compound; symmetry; case; functional; result; observed
NaCl-type thallium bromide; -; (001) surface, 16.9 Å thin film; optB88-vdW; electron affinity 3.17 eV; -
Li₄AgCuSb₂; R3m, No. 160; -; r²SCAN+D4; effective mass of electrons 0.38 m_e; -
rock-salt calcium selenide; Fm3̄m, No. 225; (001) surface, 14.7 Å thin film; r²SCAN; electron affinity 2.43 eV; CaSe (Fm-3m): electron affinity 2.32 eV (temperature dependence of conductivity and thermionic emission)
B₂NP; R3m, No. 160; (112̄0) surface, 7.2 Å thin film; PBE; electron affinity 4.83 eV; -